Computed values

crystal & space group & system & theory & volume [Å³ per atom] & lab value \\
\hline
RhNiMnTa & I$\bar{4}$m2 & +0.75% uniaxial strain along [001] & DFT-PBEsol & 13.2 & - \\
Zn$_2$PbO$_3$ & Immm & at 10 GPa & DFT (r2SCAN) & 11.8 & - \\
Co$_3$ZrHf$_2$ & P4/mmm & - & DFT-PBEsol & 15.1 & - \\
VNbTaN$_3$ & P3m1 & +1.5% biaxial strain in the (0001) plane & hybrid DFT (HSE06) & 10.2 & - \\
ordered ZnS$_{0.5}$Se$_{0.5}$ & Cm & - & MACE-MPA-0 (machine-learned potential) & 22.0 & - \\
C10H4N2S2 & P-1 & -1% biaxial strain in the (010) plane & HSE06+D3 & 12.8 & unstrained C10H4N2S2 (P-1): volume = 12.78 Å³/atom (173 K, diffraction) \\
Na4UO5 & I4/m & +2.25% uniaxial strain along [001] & PET-OMat-S (machine-learned potential) & 13.7 & - \\
β-acetonitrile (methyl cyanide) & - & at 1 GPa & rVV10 & 8.8 & C2H3N (Cmc21) at ambient pressure: volume = 10.74 Å³/atom (206 K, diffraction) \\
B$_2$AsBi & R3m & - & DFT (r2SCAN) & 17.1 & - \\
Zr$_2$O & P$\bar{3}$m1 & - & mBEEF & 16.0 & - \\
Ca$_3$SiO & Pnma & at 4.5 GPa & hybrid DFT (HSE06) & 19.6 & Ca3SiO (Pnma) at ambient pressure: volume = 20.98 Å³/atom (diffraction) \\
CaAgBi & P63mc & at 6 GPa & r2SCANh & 24.0 & - \\
SnCa$_6$Sr$_6$Si$_5$ & P$\bar{6}$ & +1.5% biaxial strain in the (0001) plane & vdW-DF3-opt2 & 30.9 & - \\
InAlFe$_3$Si$_3$ & P$\bar{1}$ & -1% biaxial strain in the (001) plane & MACE-MPA-0 (machine-learned potential) & 12.7 & - \\
BaCu2InSe3S & Cm & -3% uniaxial strain along [010] & DFT (r2SCAN) & 24.5 & - \\
Zr2Ti2Au & Cmmm & - & hybrid DFT (HSE06) & 19.6 & - \\
cuprous cyanide (CuCN) & P6mm & +2.4% biaxial strain in the (11-20) plane & SCAN+rVV10 & 15.0 & - \\
Mn6Fe3Co2Ni & Cm & Cm order with 67% unlike pairs & DFT (r2SCAN) & 10.1 & - \\
SnZrS$_4$ & P$\bar{4}$m2 & -3% uniaxial strain along [001] & PET-MAD-S 1.6+D3(BJ) (machine-learned potential) & 23.1 & - \\
SrZn4Sn & F-43m & - & PET-OMAD-S (machine-learned potential) & 20.0 & - \\
ZnMg$_4$SSe$_4$ & P1 & -2% uniaxial strain along [001] & DFT (r2SCAN) & 24.6 & - \\
OsMoNb$_6$ & Pmmm & - & MACE-MPA-0 (machine-learned potential) & 17.3 & - \\
WSBr4 & P-1 & at 1 GPa & r2SCAN+D3(BJ) & 27.5 & WSBr4 (P21/c) at ambient pressure: volume = 29.21 Å³/atom (diffraction) \\
BN & F-43m & +1% biaxial strain in the (111) plane & DFT (LDA) & 5.9 & unstrained BN (F-43m): volume = 5.91 Å³/atom (diffraction) \\